DFT results

Q: What does PBEsol give for a (100)-oriented BiCa2OSbSr2 surface (space group I4mm) (11.9 Å thick film)?
A: The calculated bandgap is 0.00 eV.

Q: What does PBEsol give for Ge substituting for Ga in Fe6Ga2B (space group P31m) (1 in 6)?
A: The D(E) averaged from about 0.4 eV below to about 0.4 eV above EF is 0.735 states/eV per atom, the spin polarisation near the Fermi level is -30.00 %, the net magnetic moment of the simulation cell (spin only) is 37.17 Bohr magnetons and the largest on-site spin moment is 2.304 Bohr magnetons.

Task: estimate the HSE06 result for FeGe2ScZr (space group C2/m).
Answer: calculated bandgap 0.00 eV

Task: estimate the r2SCAN+SOC result for a (001)-oriented Pt2Ta surface (space group Immm) (12.7 Å thick film).
Answer: D(E) averaged from about 0.2 eV below to about 0.2 eV above EF 0.788 states/eV per atom

Task: estimate the LDA result for Al5Ca4GaPt8Si2 (space group Cmm2) (large pair separation).
Answer: D(E) averaged from about 0.4 eV below to about 0.4 eV above EF 0.477 states/eV per atom

Q: What does PBEsol give for CrGaIrRu (space group F-43m) (remark: not the ground state)?
A: The K0 is 260 GPa.

Q: What does DD-r2SCANH give for Au substituting for Ni (next to 4 C) in CsNiC2N2Cl (space group I4/mmm) (1 in 4) (remark: doubtful)?
A: The calculated widest DOS gap near the Fermi level EF is 2.192 eV, the calculated energy gap between occupied and unoccupied states is 2.192 eV and the net magnetic moment of the simulation cell (spin only) is 5 Bohr magnetons.

Q: What does rev-vdW-DF2 give for a tellurium dopant on a selenium site in 1T-tin diselenide (space group P-3m1) (substitution level 1/18)?
A: The substitution energy is 0.47 eV.

Q: What does HSE06 give for AgO3PSZn (space group P1)?
A: The calculated bandgap is 3.38 eV.

Task: estimate the PBEsol result for Al substituting for Zn (site 3 of 5) in Ba2AgZn7 (space group P-4m2) (1 in 28).
Answer: D(E) averaged from about 0.4 eV below to about 0.4 eV above EF 0.611 states/eV per atom

Task: estimate the sX-LDA result for a sheet of Mo4Te5Se2S (remark: doubtful).
Answer: ionization potential (IP) 5.37 eV

Task: estimate the PBEsol result for Sn substituting for Ga in HfFeCoGa (space group F-43m) (1 in 8).
Answer: D(E) averaged from about 0.4 eV below to about 0.4 eV above EF 0.560 states/eV per atom

Q: What does rVV10 give for I substituting for Te in AuTeH (space group P-1) (1 in 12)?
A: The substitution energy is -0.04 eV.

Task: estimate the PBEsol result for a neutral platinum vacancy (4-fold site) in Ba2Ge4PdPt3 (space group P-4m2) (30-atom supercell, referenced to the pure elements).
Answer: formation energy E_f 1.58 eV

Q: What does r2SCAN+D3(BJ)+SOC give for Ga6GeLa3Si5 (space group R3) (remark: doubtful: it includes the strain energy of another functional's geometry)?
A: The LaGa2Ge2–LaGa2Si2 mixing energy (P-3m1 endmembers as reference) is -0.339 meV/atom.

Q: What does PBEsol+U give for tetragonal scheelite bismuth vanadate (space group I41/a)?
A: The average volume per atom is 12.8 Å³ per atom.
Measurements on BiVO4 (Pbcn) find a volume of 13.51 Å³/atom (diffraction).